Calculated properties

Within DFT-r2SCAN, Sr5Ca24 in #217 is found to have a volume of 45.9 Å³ per atom.

KFeVS3 in #11 was studied in DFT-r2SCAN, where its volume equals 20.8 Å³ per atom.

Within DFT-r2SCAN, LaRh3BAs in #63 is found to have a volume of 16.9 Å³ per atom.

V9Cu in #65 was studied in DFT-r2SCAN, where its volume equals 13.1 Å³ per atom.

Experiment gives Au3Sb2F18 (P21/c) a volume of 14.48 Å³/atom (diffraction). Within r²SCAN+rVV10, Au3Sb2F18 in #14 is found to have a volume of 13.9 Å³ per atom.

Na2Ni3Cl8 in R-3m was studied in r²SCAN+U, where its volume equals 21.8 Å³ per atom.

Within r²SCAN+U, Li2W(PO4)2 in P21/c is found to have a volume of 11.7 Å³ per atom.

Rh4Zn3Al in P4/mmm was studied in DFT-r2SCAN, where its volume equals 13.2 Å³ per atom.

Ca2CoAlO5 in #1 was studied in r²SCAN+U, where its volume equals 11.8 Å³ per atom.

Within r²SCAN+rVV10, C21H15NO3 in P-1 is found to have a volume of 9.2 Å³ per atom.

Within DFT-r2SCAN, HfRh2IrB in P4/mmm is found to have a volume of 13.9 Å³ per atom.

La2TaRh3Ge4 in #115 was studied in DFT-r2SCAN, where its volume equals 19.2 Å³ per atom.

La6Mg2CoNi in I4/m was studied in DFT-r2SCAN, where its volume equals 32.2 Å³ per atom.

LaCu2Ge3 in #139 was studied in DFT-r2SCAN, where its volume equals 18.4 Å³ per atom.

Within DFT-r2SCAN, Mg2CoSn in P63/mmc is found to have a volume of 18.2 Å³ per atom.

In experiments on Dy3InN (Pm-3m), the volume is 21.92 Å³/atom (diffraction). Dy3InN in #221 was studied in DFT-r2SCAN, where its volume equals 22.0 Å³ per atom.

C24H26N4O6S2 in P-1 was studied in r²SCAN+rVV10, where its volume equals 9.2 Å³ per atom.

Sr3Ni4Ga4 in #217 was studied in DFT-r2SCAN, where its volume equals 19.4 Å³ per atom.

AgP3S6 in #13 was studied in r²SCAN+rVV10, where its volume equals 21.6 Å³ per atom.

Within DFT-r2SCAN, NbAuIn2 in #123 is found to have a volume of 19.3 Å³ per atom.

Within DFT-r2SCAN, Mg2Pd4Au3 in C2/m is found to have a volume of 16.1 Å³ per atom.

Within DFT-r2SCAN, UPdGe in #62 is found to have a volume of 20.1 Å³ per atom.

Within r²SCAN+rVV10, Rb2NaCu2Cl6 in #12 is found to have a volume of 26.9 Å³ per atom.

Ta6CoSn2 in P-62m was studied in DFT-r2SCAN, where its volume equals 17.9 Å³ per atom.

Within DFT-r2SCAN, Y4Mg3Pt2 in #10 is found to have a volume of 25.3 Å³ per atom.

When Tb2FeSi2 (C2/m) is measured, the volume is 19.24 Å³/atom (diffraction). Within DFT-r2SCAN, Tb2FeSi2 in C2/m is found to have a volume of 19.6 Å³ per atom.

LaAc3Cr4O12 in #6 was studied in r²SCAN+U, where its volume equals 12.2 Å³ per atom.

Mg5Ga6 in #65 was studied in DFT-r2SCAN, where its volume equals 19.7 Å³ per atom.

Ni8In2P in #123 was studied in DFT-r2SCAN, where its volume equals 12.3 Å³ per atom.

Ti8Rh7Al15 in Imm2 was studied in DFT-r2SCAN, where its volume equals 15.0 Å³ per atom.

Zr3PtAl3Si2 in #189 was studied in DFT-r2SCAN, where its volume equals 17.1 Å³ per atom.

Within DFT-r2SCAN, WCoNi4 in #12 is found to have a volume of 11.3 Å³ per atom.